Within r²SCAN+D4, trigonal Te (P3121) (+2% biaxial strain in the (0001) plane, other dimensions held) (remark: without LO-TO splitting) is found to have a highest-frequency Γ mode without LO–TO splitting of 141 cm^-1. In experiments on unstrained Te (hexagonal (trigonal) tellurium, P3121), the highest zone-centre phonon is 141.1 cm⁻¹ (Raman).
YLuF6 (yttrium lutetium fluoride) (#10) was studied in PET-MAD-S 1.6 (machine-learned potential) (remark: without LO-TO splitting), where its highest-frequency Γ mode without LO–TO splitting equals 466 cm^-1.
Within Stillinger-Weber (force field), HgZn3Se2Te2 (#25) (uniaxially strained by +1.5% along [100], zero transverse strain) (remark: without LO-TO splitting) is found to have a highest-frequency Γ mode without LO–TO splitting of 303 cm^-1.
cubic SrTiO3 (Pm-3m) (+4.5% biaxial strain in the (001) plane, other dimensions held) was studied in PBEsol (remark: without LO-TO splitting), where its highest-frequency Γ mode without LO–TO splitting equals 482 cm^-1. Experiment gives unstrained SrTiO3 (cubic perovskite, Pm-3m) a highest zone-centre phonon of 546 cm⁻¹ (earlier experimental reports).
Within LAK, Li2O (Fm-3m) (+2% biaxial strain in the (111) plane) (remark: doubtful; without LO-TO splitting) is found to have a highest-frequency Γ mode without LO–TO splitting of 583 cm^-1. Measurements on unstrained Li2O (antifluorite, Fm-3m) find a highest zone-centre phonon of 520 cm⁻¹ (powder, Raman spectroscopy).
Within PW91, GaAlAsSb (#156) (remark: without LO-TO splitting) is found to have a highest-frequency Γ mode without LO–TO splitting of 343 cm^-1.
Ge3Si (#187) (-2% strain applied along the [0001] axis) was studied in GFN1-xTB (tight binding) (remark: without LO-TO splitting), where its highest-frequency Γ mode without LO–TO splitting equals 389 cm^-1.
Within LDA, RbCl (rubidium chloride) (#194) (remark: without LO-TO splitting) is found to have a highest-frequency Γ mode without LO–TO splitting of 155 cm^-1. Measurements on RbCl (Fm-3m) find a highest zone-centre phonon of 118 cm⁻¹ (film, far-infrared transmission).
Within SevenNet-l3i5 (machine-learned potential), HfMo4N5 (C2/m) (remark: without LO-TO splitting) is found to have a highest-frequency Γ mode without LO–TO splitting of 609 cm^-1.
GaAlN2 (gallium aluminum nitride) (#156) (+1% strain applied along the [11-20] axis) was studied in PBEsol (remark: without LO-TO splitting), where its highest-frequency Γ mode without LO–TO splitting equals 697 cm^-1.
Within PBEsol, anti-CdCl2-type Cs2O (#166) (remark: without LO-TO splitting) is found to have a highest-frequency Γ mode without LO–TO splitting of 287 cm^-1.
Within PET-OMat-S (machine-learned potential), Mn4Ir3RhSi4 (manganese iridium rhodium silicide) (#6) (remark: without LO-TO splitting) is found to have a highest-frequency Γ mode without LO–TO splitting of 443 cm^-1.
Within PET-OMAD-S+D3(BJ) (machine-learned potential), Ga4Te2SeS (P3m1) (remark: without LO-TO splitting) is found to have a highest-frequency Γ mode without LO–TO splitting of 306 cm^-1.
Within PBE, rock-salt HfC (-1% biaxial strain parallel to (001)) (remark: without LO-TO splitting) is found to have a highest-frequency Γ mode without LO–TO splitting of 455 cm^-1.
An isolated sheet of ScTe3 (scandium telluride) was studied in PET-OMat-S (machine-learned potential) (remark: without LO-TO splitting), where its highest-frequency Γ mode without LO–TO splitting equals 222 cm^-1.
Within CHGNet 0.3.0 (machine-learned potential), Na2CoFeF6 (C2/m) (remark: without LO-TO splitting) is found to have a highest-frequency Γ mode without LO–TO splitting of 397 cm^-1.
CoPtGeSi (Pm) was studied in PET-OMat-S (machine-learned potential) (remark: without LO-TO splitting), where its highest-frequency Γ mode without LO–TO splitting equals 434 cm^-1.
Within PBEsol, InN (indium nitride) (#216) (-3% biaxial strain parallel to (001)) (remark: without LO-TO splitting) is found to have a highest-frequency Γ mode without LO–TO splitting of 494 cm^-1. Experimentally, InN (F-43m) has a highest zone-centre phonon of 457 cm⁻¹ (film, Raman scattering).
Within PBEsol, CsSbP2O8 (#147) (-0.8% strain applied along the [0001] axis) (remark: without LO-TO splitting) is found to have a highest-frequency Γ mode without LO–TO splitting of 1223 cm^-1.
PtS2 (platinum sulfide) (#164) was studied in PBE+D3(BJ) (remark: without LO-TO splitting), where its highest-frequency Γ mode without LO–TO splitting equals 330 cm^-1. In experiments on PtS2 (P-3m1), the highest zone-centre phonon is 343 cm⁻¹ (film, Raman).
β-HgS (F-43m) was studied in PBE (remark: without LO-TO splitting), where its highest-frequency Γ mode without LO–TO splitting equals 157 cm^-1. In the lab, HgS (F-43m) shows a highest zone-centre phonon of 177 cm⁻¹ (film, optical spectra).
Within PBEsol, zinc-blende ZnS (+2.4% biaxial strain parallel to (001)) (remark: without LO-TO splitting) is found to have a highest-frequency Γ mode without LO–TO splitting of 272 cm^-1. Experiment gives unstrained ZnS (F-43m) a highest zone-centre phonon of 277.5 cm⁻¹ (16 K, Raman scattering).
Ta3Nb2VN6 (P3) was studied in MACE-MPA-0 (machine-learned potential) (remark: without LO-TO splitting), where its highest-frequency Γ mode without LO–TO splitting equals 528 cm^-1.
white tin (Sn) (+2% biaxial strain parallel to (001)) was studied in GFN1-xTB (tight binding) (remark: without LO-TO splitting), where its highest-frequency Γ mode without LO–TO splitting equals 192 cm^-1. In the lab, unstrained Sn (beta-Sn, body-centred tetragonal, I41/amd) shows a highest zone-centre phonon of 125.1 cm⁻¹ (300 K, Raman scattering).
ScInAl2N4 (scandium indium aluminum nitride) (#156) (under 4.5 GPa pressure) was studied in PBEsol (remark: without LO-TO splitting), where its highest-frequency Γ mode without LO–TO splitting equals 774 cm^-1.
B2 YMg was studied in r2SCAN (remark: without LO-TO splitting), where its highest-frequency Γ mode without LO–TO splitting equals 230 cm^-1.
Within PBEsol, NiSi (nickel silicide) (#59) (uniaxially strained by -4.5% along [001], zero transverse strain) (remark: without LO-TO splitting) is found to have a highest-frequency Γ mode without LO–TO splitting of 503 cm^-1. Experiment gives NiSi (Pnma) a highest zone-centre phonon of 398 cm⁻¹ (film, Raman scattering at room temperature).
Ag3IBr2 (P-3m1) was studied in PBE+D4 (remark: without LO-TO splitting), where its highest-frequency Γ mode without LO–TO splitting equals 128 cm^-1.
Within PBE, a sheet of TaSTe (+2% biaxial strain in its plane) (remark: without LO-TO splitting) is found to have a highest-frequency Γ mode without LO–TO splitting of 307 cm^-1.
PbVCSn (#25) was studied in PET-MAD-S 1.6 (machine-learned potential) (remark: without LO-TO splitting), where its highest-frequency Γ mode without LO–TO splitting equals 668 cm^-1.
B20 CoSi was studied in PET-MAD-S 1.6 (machine-learned potential) (remark: without LO-TO splitting), where its highest-frequency Γ mode without LO–TO splitting equals 439 cm^-1. When it is measured, the highest zone-centre phonon is 423.4 cm⁻¹ (B20 cubic, single crystal, 40 K, inelastic neutron scattering).
NiMgTi2O6 (nickel magnesium titanium oxide) (#146) was studied in rigid-ion Morse (force field) (remark: without LO-TO splitting), where its highest-frequency Γ mode without LO–TO splitting equals 799 cm^-1.